First-principles data

HSE06@PBE predicts that lanthanum yttrium oxide(010) (space group P21/m, no. 11) (5.6 Å thin film) has a calculated Eg (direct) of 4.006 eV.
MS2 predicts that the neutral V_{Ga} defect in gallium phosphide (32 atoms per supercell) (remark: doubtful: the moment doesn't fit the electron count, so bands are partly filled on this k-mesh) has a calculated largest eigenvalue gap in the neighborhood of the Fermi level of 1.406 eV and a calculated ε(lowest unoccupied) − ε(highest occupied) of 0.000 eV. When undoped GaP (zincblende, F-43m) is measured, the band gap is 2.3 eV (300 K).
PBE predicts that TaTiSi4(110) (space group F222, no. 22) (8.3 Å thin film) has an average DOS within approximately ±0.2 eV of the Fermi level of 0.568 states/eV per atom.
r²SCAN predicts that Pb2SSe (space group R-3m, no. 166) has a lattice parameter along the a axis of 4.297 angstrom, a unit cell dimension c of 21.05 angstrom, a mass density of 7.779 g/cm^3, an average nearest-neighbor distance ⟨dNN⟩ of 3.020 angstrom and a shortest interatomic distance of 3.001 angstrom.
PBEsol gives cadmium stannate (space group Pbam, no. 55) a calculated E_gap of 0.4 eV.
PET-OMat-S (machine-learned potential) gives the neutral Ga_{i} defect in gallium nitride (Ga-rich environment, 36 atoms per supercell) a defect formation energy of 7.3 eV.
LDA gives the neutral V_{C} defect (site 2 of 2) in AlTi6SiC4 (space group P-6m2, no. 187) (relative to the pure elements, supercell of 48 atoms) (remark: doubtful: it includes the strain energy of another functional's geometry) a defect formation energy of 2.5 eV.
HSEsol gives trigonal NaK3Se2O8 a calculated largest eigenvalue gap in the neighborhood of the Fermi level of 5.872 eV and a calculated ε(lowest unoccupied) − ε(highest occupied) of 5.872 eV.
PET-MAD-S 1.6 (machine-learned potential) predicts that the neutral Rh_{Ru} defect in Al2RhRu (space group P4/mmm, no. 123) (relative to the pure elements, supercell of 32 atoms) has a defect formation energy of -1.0 eV.
LAK gives Pt3PdSi4 (space group Pmc21) an average DOS within approximately ±0.4 eV of the Fermi level of 0.253 states/eV per atom.
MACE-MPA-0 (machine-learned potential) gives Pd2GeSi (space group Pmn21, no. 31) a G_Hill of 48.91 GPa and an E_Hill of 129.7 GPa.
LAK gives L12 Ni3Cu an average DOS within approximately ±0.4 eV of the Fermi level of 0.962 states/eV per atom, a spin polarisation of the electronic states near the Fermi level of -70.75 % and a largest on-site spin moment of 0.679 μ_B.
rev-vdW-DF2 gives Hf3SSe5 (space group Cm) (remark: doubtful) a me* of 0.44 m₀.
PET-MAD-S 1.6 (machine-learned potential) gives the As_{Si} defect in fluorite-type nickel disilicide (1/16 substitution) a substitution energy E_sub of 1.2 eV.
HSE06@PBE gives rock salt magnesium sulfide(001) (10.4 Å thin film) an electron affinity (EA) of 2.2 eV.
PBE gives Mn substituting for Ti in rock-salt TiN (space group Fm-3m) (1 in 16) (remark: doubtful: a missing or small moment may come from starting with too little spin, or none) a lattice parameter along the a axis of 4.236 angstrom, a mean distance between the dopant and its 6 nearest neighbours of 2.106 angstrom and a relative change in volume per atom of -0.895 %.
PBEsol predicts that GaInSb2(11-20) (space group P3m1, no. 156) (4.4 Å thin film) has an average nearest-neighbor distance ⟨dNN⟩ of 2.647 angstrom, a geometric slab thickness excluding atomic radii of 3.022 angstrom and a shortest interatomic distance of 2.604 angstrom.
revPBE predicts that the neutral V_{Ga} defect (site 2 of 2) in AlGa2ScO6 (space group Cm, no. 8) (relative to the pure elements, supercell of 30 atoms) (remark: doubtful: it includes the strain energy of another functional's geometry) has a defect formation energy of 8.1 eV.
HSE03 predicts that a neutral Te vacancy (site 4 of 4) in Cd2Zn3SeTe4 (space group Cm) (30-atom cell) has a calculated largest eigenvalue gap in the neighborhood of the Fermi level of 1.490 eV and a calculated ε(lowest unoccupied) − ε(highest occupied) of 1.490 eV.
revPBE predicts that a sheet of Ge2CrWTe6 (remark: doubtful: it includes the strain energy of another functional's geometry) has a ΔEf of 0.0 eV atom⁻¹.
r²SCAN predicts that the neutral O_{i} defect in Li3NaS2 (space group Fd-3m, no. 227) (24 atoms per supercell) has a net spin magnetic moment per cell of 2 μ_B and a largest on-site spin moment of 0.378 μ_B.
PBE predicts that GeSi3(001) (space group C2/m, no. 12) (hydrogen-terminated film, 20.0 Å thick) has an electron affinity (EA) of 3.8 eV.
PBE+D3(BJ) predicts that GaCuSSe (space group P3m1, no. 156) has an average DOS within approximately ±0.4 eV of the Fermi level of 0.263 states/eV per atom.
LDA predicts that CuAgTi2(110) (space group P4mm, no. 99) (4.5 Å thin film) has an average DOS within approximately ±0.2 eV of the Fermi level of 1.307 states/eV per atom.
PBEsol gives a neutral Ti vacancy in half-Heusler TiCoSb (space group F-43m) (24-atom cell, from the pure elements) a defect formation energy of 4.0 eV.
HSE06@PBE gives gallium(III) selenide(0001) (space group P6122, no. 178) (6.4 Å thin film) an electron affinity (EA) of 3.6 eV.
PBEsol predicts that SnMnCu2 (space group Ama2, no. 40) (remark: not the ground state) has a magnetic moment per atom of 0.6 μB/atom. Measurements on SnMnCu2 (Fm-3m) find a saturation moment per atom of 1.028 μB (saturation magnetisation).
LDA gives argutite (germanium dioxide) a lattice parameter along the a axis of 4.385 angstrom and a unit cell dimension c of 2.869 angstrom. When it is measured, a = 4.39, c = 2.86 Å (rutile).
HSE06@PBE predicts that NaRbF2(110) (space group P4/mmm, no. 123) (5.3 Å thin film) has a calculated E_gap of 6.3 eV.
PBEsol predicts that NiCoFe(100) (space group I4mm, no. 107) (6.1 Å thin film) has an average nearest-neighbor distance ⟨dNN⟩ of 2.371 angstrom, a geometric slab thickness excluding atomic radii of 4.752 angstrom and a shortest interatomic distance of 2.319 angstrom.
PBEsol gives PbSiGe2 (space group R3m, no. 160) a lattice parameter along the a axis of 4.172 angstrom and a unit cell dimension c of 20.72 angstrom.
HSE06@PBE gives α-cristobalite SiO2 (space group P41212) a calculated Eg (direct) of 7.264 eV. As measured, SiO2 (P42/mnm) has an optical gap of 8.75 eV (single crystal, 290 K, optical absorption threshold).